Simulation summary

Formula, Space group, System, measured, Theory, Remark, Average volume per atom [Å³ per atom]
SnGeSiN4, Cm, -, -, PET-OMAD-S (machine-learned potential), -, 10.4
BaSrZrTiO6, F-43m, -, -, optB88-vdW, -, 13.5
Sn2Si3, Imm2, (100)-plane biaxial strain: -0.5%, -, DFT (LDA), -, 24.8
Ba2TiTaO6, P4/mmm, pressure: 12 GPa, -, DFT-PBEsol, -, 12.4
Ca2FeMoAs4, P-4m2, at 6 GPa, -, DFT-r2SCAN, -, 18.8
Ni3Cu3Sn2, Pm, pressure: 6 GPa, -, PET-MAD-S 1.6 (machine-learned potential), -, 12.6
Al2NP, R3m, [1-100] axis strained uniaxially by +1%, -, DFT-PBEsol, -, 15.0
B2 FeRh, Pm-3m, (001)-plane biaxial strain: -1.5%, unstrained FeRh (Pm-3m): volume 13.41 Å³/atom (diffraction), PET-OMat-S (machine-learned potential), -, 13.5
MgPb3O4, I4mm, (001)-plane biaxial strain: +2.25%, -, rev-vdW-DF2, -, 19.5
rock-salt BaO, Fm-3m, -, -, SevenNet-0 (machine-learned potential), -, 22.0
Pb3Hf2NbO9, P4/mmm, -, -, DFT-PBE, -, 14.1
Al4PAs2Sb, Pmm2, [001] axis strained uniaxially by -0.5%, -, DFT-PBEsol, -, 23.7
TlPbI3, Pm-3m, at 2 GPa, TlPbI3 (Cmcm) at ambient pressure: volume 40.81 Å³/atom (diffraction), MS2, -, 44.2
ScSbO3, R-3, -, -, DFT-r2SCAN, -, 13.7
SnSi7C4Ge4, P3m1, at 5 GPa, -, DFT-PBEsol, "doubtful: the cells may differ in a second way, such as a distortion that only some of them made, so their differences needn't come from the stated change", 14.4
AuCuIn, Cmcm, (001)-plane biaxial strain: -1%, -, PET-MAD-S 1.6 (machine-learned potential), -, 16.9
Li2InAlTe4, I-4, -, -, DFT-PBEsol, -, 31.0
Ga2PSb, R-3m, -, -, BLYP, -, 22.7
ZrTiNi2Si4, Pm, +1.5% biaxial strain in the (010) plane, -, PET-OMat-S (machine-learned potential), -, 14.1
GaAlAsSb, R3m, -, -, SevenNet-l3i5+D3(BJ) (machine-learned potential), -, 25.4
AlGa4As5, R3m, -, -, DFT-PBE, -, 23.7
ZrSe, P6_3/mmc, -, -, PET-OMat-S (machine-learned potential), -, 20.0
C15 ScAl2, Fd-3m, at 10 GPa, -, DFT-r2SCAN, -, 16.5
Hf2VRu3Si3, Amm2, -, -, DFT-PBEsol, -, 14.6